Computed values

monoclinic LiBi4Nb3O14 (C2/c) | PET-MAD-S 1.6 (machine-learned potential) | volume per atom: 13.6 Å³/atom; vs observed: volume = 13.56 Å³/atom (293 K, diffraction)